DFT results

Task: estimate the PBE0@PBE result for a nanosheet of BiSbSTe2 (remark: doubtful).
Answer: ionization potential 6.0 eV

Q: What does PET-OMat-S (machine-learned potential) give for 8H-SiC (initial symmetry P63mc, configuration 1)?
A: The mean atomic volume is 10 Å^3/atom.
In experiments on it, the volume is 10.34 Å³/atom (8-layer polytype, diffraction).

Task: estimate the PBE result for rhombohedral PbSnBi2 (R3m).
Answer: ΔH_f 0.1 eV per atom

Task: estimate the vdW-DF-cx result for rhombohedral BaNi2P2O8 (R-3).
Answer: theoretical lowest direct bandgap 1.482 eV

Task: estimate the HSE06@PBE result for cubic spinel ZnGa2O4.
Answer: theoretical lowest direct bandgap 4.452 eV

Task: estimate the PBEsol result for monoclinic Li4NbCu3O8 (C2/m) ((001)-plane biaxial strain: +4.5%).
Answer: spin polarisation in the vicinity of the Fermi level -0.16 % and average in-plane stress (σ_xx + σ_yy)/2 (tensile > 0) 8.692 GPa

Q: What does rVV10 give for TlSe-type InGaSe2 ((100)-plane biaxial strain: -1.5%)?
A: The mean atomic volume is 26 Å^3/atom.

Q: What does optB88-vdW give for tetragonal AuIn2Sn2 (I4/mmm) (in the unit cell of CuIn2Sn2)?
A: The DOS near E_F (about ±0.2 eV) is 0.421 states/eV per atom.